Simulation summary

At the HISS level, tetragonal CaRhSn [No. 129] shows a volume of 23.1 Å³ per atom.
According to rVV10, Zr2S2SeTe [P3m1] has a volume of 25.7 Å³ per atom.
According to r2SCAN+rVV10+SOC, monoclinic TaW2Ru [No. 12] has a volume of 15.7 Å³ per atom.
At the LDA level, rhombohedral GST124 [No. 160] ((0001) biaxial strain, ε = +2%) shows a volume of 31.0 Å³ per atom.
At the PBEsol level, rhombohedral NbCr2C2 [No. 166] shows a volume of 10.3 Å³ per atom.
At the HSE06 level, CsRb2ReO4 [I-4] shows a volume of 22.7 Å³ per atom.
At the PET-MAD-S 1.6 (machine-learned potential) level, tetragonal ZrV5C6 [No. 123] shows a volume of 9.8 Å³ per atom.
According to HSE06, Ta8MnMo [P-1] (at 10 GPa) has a volume of 16.4 Å³ per atom.
At the r2SCAN level, orthorhombic Ba2FeO3 [No. 71] (remark: doubtful) shows a volume of 17.5 Å³ per atom.
At the r2SCAN+rVV10 level, tetragonal ScZrTaO6 [No. 102] ((001) biaxial strain, ε = +2.4%) shows a volume of 12.5 Å³ per atom.
At the MS2 level, wurtzite aluminum arsenide [No. 186] (at 1 gigapascals) shows a volume of 22.7 Å³ per atom. Measurements on AlAs (F-43m) at ambient pressure find a volume of 22.67 Å³/atom (diffraction).
At the HSE06 level, Ba2Bi2O2Te2S [C2/m] shows a volume of 28.5 Å³ per atom.